Compound, Space group, Case, Functional, Remark, Result, measured
hexagonal MnNiSi, -, -, DFT-PBEsol, -, density of states within about 0.2 eV of the Fermi level 0.599 states/eV per atom; spin polarisation near the Fermi level -7.97 %; largest spin moment on one atom 2.274 μB; magnetocrystalline anisotropy (positive for an easy axis) -0.003 meV/atom; magnetocrystalline anisotropy per volume (positive for an easy axis) -0.040 MJ/m³; orbital moment of the most magnetic element 0.011 μB, -
cubic Pt₇Cu, Fm3̄m, -, PBEsol+SOC, -, density of states within about 0.2 eV of the Fermi level 1.272 states/eV per atom, -
cubic Co₃BSn, Pm3̄m, -, v2-sregTM, -, density of states within about 0.2 eV of the Fermi level 0.701 states/eV per atom, -
orthorhombic In₂AlPSb₂, F222, -, OFR2, -, density of states within about 0.2 eV of the Fermi level 0.410 states/eV per atom, -
Ca2TaZrO6, R3, -, MS-PBEl, -, density of states within about 0.2 eV of the Fermi level 0.289 states/eV per atom, -
NiCo2Ga3, P4/mmm, -, DFT-PBEsol, -, density of states within about 0.2 eV of the Fermi level 0.528 states/eV per atom, -
rhombohedral Sc₄PtCo₂Ga, R3̄m, -, r2SCAN+rVV10, -, density of states within about 0.2 eV of the Fermi level 0.373 states/eV per atom; spin polarisation near the Fermi level 14.83 %; largest spin moment on one atom 1.550 μB, -
rhombohedral BaLa₂Ir, R3̄m, -, DFT-r2SCAN, -, density of states within about 0.2 eV of the Fermi level 0.878 states/eV per atom; mean Fermi velocity 3.339 10⁵ m/s, -
Ir4AgCu, Amm2, +1.2% uniaxial strain along [010], HISS+SOC, -, density of states within about 0.2 eV of the Fermi level 0.579 states/eV per atom, -
rutile-type WO₂, -, -, TM, doubtful, density of states within about 0.2 eV of the Fermi level 0.281 states/eV per atom, -
tetragonal Mn₇Ni, I4/mmm, -, DFT-PBEsol, not the ground state; doubtful, density of states within about 0.2 eV of the Fermi level 1.371 states/eV per atom, -
Mn₂AlB₂ MAB phase, -, "+2.4% equibiaxial strain in (100), other strain components zero", DFT (LDA), -, density of states within about 0.2 eV of the Fermi level 0.567 states/eV per atom; spin polarisation near the Fermi level 41.72 %; largest spin moment on one atom 0.565 μB, "unstrained Mn2AlB2 (Cmmm): ordered moment = 0.71 μB (for Mn, 1.6 K, neutron powder diffraction)"
rhombohedral Sr₂RhAl, R3m, -, N12, -, density of states within about 0.2 eV of the Fermi level 0.711 states/eV per atom; mean Fermi velocity 3.931 10⁵ m/s, -
tetragonal LaPdIn₂Si, I4mm, applied [001]–[100] shear of +3.6%, MVS, -, density of states within about 0.2 eV of the Fermi level 0.274 states/eV per atom, -
YPd5Al4, P4/mmm, "+1.5% uniaxial strain along [100], other dimensions held", DFT-PBEsol, doubtful, density of states within about 0.2 eV of the Fermi level 0.400 states/eV per atom, -
monoclinic As₂Te₅, C2/m, "+2% equibiaxial strain in (100), other strain components zero", vdW-DF2, -, density of states within about 0.2 eV of the Fermi level 0.142 states/eV per atom, -
PbHgSSe, P2/m, -, MS0, -, density of states within about 0.2 eV of the Fermi level 0.230 states/eV per atom, -
tetragonal Ta₂NbGa₂, P4/mbm, -, HSEsol, -, density of states within about 0.2 eV of the Fermi level 0.249 states/eV per atom, -
tetragonal WPt₆Zn, P4/mmm, -, LDA+SOC, -, density of states within about 0.2 eV of the Fermi level 0.519 states/eV per atom, -
rhombohedral Ag₂Zn₃Al₃, R32, -, DFT-r2SCAN, doubtful, density of states within about 0.2 eV of the Fermi level 0.173 states/eV per atom, -
tetragonal Sr₂IrPt₃In₄, P4̄m2, -, DFT-r2SCAN, -, density of states within about 0.2 eV of the Fermi level 0.410 states/eV per atom; shear modulus (Hill average) 18.46 GPa; Young's modulus (Hill average) 51.92 GPa; elastic constant C11 117.1 GPa; elastic constant C12 63.58 GPa; elastic constant C13 88.43 GPa, -
tetragonal Ni₄Al, I4/m, -, AM05, -, density of states within about 0.2 eV of the Fermi level 1.353 states/eV per atom, -
orthorhombic Ti₂SiGe, Pmmm, applied [001]–[100] shear of +1.5%, LAK, -, density of states within about 0.2 eV of the Fermi level 0.517 states/eV per atom; mean Fermi velocity 4.023 10⁵ m/s; energy relative to the unstrained cell 0.752 meV/atom; shear stress 1.029 GPa, -
orthorhombic Au₂Ag₆Bi, Immm, at p = 6 GPa, r2SCAN+SOC, "doubtful: the k-mesh, or the interpolation on it, may be too coarse", density of states within about 0.2 eV of the Fermi level 0.234 states/eV per atom, -